formula, space group, case, method, remark, result, lab value
fluorite-type cobalt disilicide, Fm3̄m, "(111) surface plane, 18.4 Å thick film", DFT (PBEsol), -, E_vac − EF 5.16 eV, CoSi2 (Fm-3m): work function = 4.4 eV
YNbO4, P21, -, HSE03, -, theoretical smallest direct gap 4.129 eV, "YNbO4 (monoclinic fergusonite, C2/c): band gap = 4.55 eV (powder, UV-vis diffuse reflectance)"
rhombohedral CdCl₂ (cadmium chloride), R3̄m, "neutral Cd-site vacancy, supercell size: 48 atoms", r²SCAN+D3(BJ)-ATM, -, total spin moment ms of the cell 2 μ_B; highest spin moment of any atom 0.213 μ_B, -
TaNb4N5, P-6m2, -, r²SCAN+SOC, -, "near-Fermi-level density of states (DOS, window half-width ≈ 0.4 eV) 0.111 states/eV per atom", -
rhombohedral bismuth ferrite, -, "neutral Fe-site vacancy, supercell size: 40 atoms", r2SCAN meta-GGA, -, theoretical largest gap near EF 0.572 eV; theoretical energy of the lowest unoccupied state relative to the highest occupied state 0.572 eV, -
4H-SiC, P63mc, "neutral C-on-Si antisite (site 2 of 2), 32-atom cell", DFT (PBE), -, average displacement of first-nearest-neighbor atoms away from the defect site -0.184 Å; largest displacement magnitude among host-lattice atoms 0.214 Å, -
monoclinic BiVS₂Se₂, Pm, "isolated sheet, number of layers: 2", SCAN, doubtful, "near-Fermi-level density of states (DOS, window half-width ≈ 0.2 eV) 0.157 states/eV per atom", -
tetragonal CdSnHg₂TeS₃, I4/mmm, -, DFT (PBEsol), doubtful: the cell and its end members may not have kept one structure, mixing enthalpy with respect to P4/mmm CdSnHg₂Te₄ and P4/mmm CdSnHg₂S₄ 24.20 meV atom⁻¹, -
trigonal SrGaSiH, P3m1, -, r2SCAN meta-GGA, -, cell length a 4.165 Å; c 4.985 Å; ρ 4.133 g cm⁻³; mean distance to the closest neighbouring atom 2.099 Å; mean Ga NN distance 1.741 Å, "a = 4.188, c = 5.003 Å (diffraction)"
C15 LaPt2, Fd-3m, -, PET-OMat-S (machine-learned potential), -, heat of formation -1.08 eV/atom, -
hexagonal Zr₃NbB₈, P6/mmm, -, PET-MAD-S 1.6 (machine-learned potential), -, bulk elastic modulus 192 GPa, -
MnCoPtNi, -, "film with its surfaces parallel to the (110) planes, thickness: approx. 8 Å, indexing: ordered cell, substitution: Fe for outermost Mn", r2SCAN meta-GGA, -, magnetic moment 1.62 μB/atom, -